B2 NiGa (Pm-3m): theory against experiment

Lattice constant a: experiment: 2.88 Å (CsCl type) | calculated: LDA 2.841 Å; HSEsol 2.854 Å; PBEsol 2.873 Å; optB86b-vdW 2.898 Å; vdW-DF3-opt2 2.899 Å; r²SCAN 2.878 Å; r2SCANh 2.869 Å; HSE06 2.884 Å; PBE0 2.882 Å; r2SCAN0 2.858 Å; B3LYP 2.927 Å; vdW-DF-cx 2.883 Å; PBE 2.919 Å; r2SCAN+D4 2.867 Å
Formation energy: experiment: -89.7 kJ/mol, or -0.465 eV per atom (formation enthalpy, give or take 0.02, by high-temperature direct synthesis calorimetry); -89.81 kJ/mol, or -0.4654 eV/atom (formation enthalpy, powder, 298 K, direct synthesis calorimetry); -91 kJ/mol, or -0.47 eV/atom (formation enthalpy, B2) | calculated: OFR2 -0.348 eV/atom; r2SCANh -0.398 eV/atom; PBE -0.354 eV/atom; r2SCAN0 -0.361 eV/atom; HSE06 -0.44 eV/atom; PBE+D3 -0.416 eV/atom; PBE0 -0.449 eV/atom; PBEsol -0.413 eV/atom; rSCAN -0.385 eV/atom; LDA -0.427 eV/atom; r²SCAN -0.361 eV/atom; revPBE+D3 -0.455 eV/atom; r2SCAN+D3 -0.392 eV/atom; PET-OMATPES (a learned potential that was trained on r2SCAN), at its own relaxed structure and not DFT's -0.362 eV/atom
Melting point: experiment: 1493 K (β, congruent) | calculated: r²SCAN 1285 K
Thermal expansion at 300 K: experiment: 15.7 10⁻⁶/K (293 K, provisional recommended values) | calculated: r²SCAN 17.4 10⁻⁶/K; PET-OMAD-S (machine-learned potential) 21.54 10⁻⁶/K; PBEsol 16.77 10⁻⁶/K; PBEsol, quasi-harmonic to first order 17.5 10⁻⁶/K
Volume: experiment: 12.02 Å³/atom (diffraction) | calculated: optB88-vdW 12.42 Å³/atom; r2SCAN+D4 11.78 Å³/atom; PW91 12.44 Å³/atom; HSE06 11.99 Å³/atom; B3LYP 12.54 Å³/atom; OFR2 11.84 Å³/atom; PBE+rVV10L 12.27 Å³/atom; LDA 11.54 Å³/atom; RPBE 12.77 Å³/atom; PBE 12.44 Å³/atom; r²SCAN 11.92 Å³/atom; PBE0 11.97 Å³/atom; PBEsol 11.86 Å³/atom; rSCAN 11.9 Å³/atom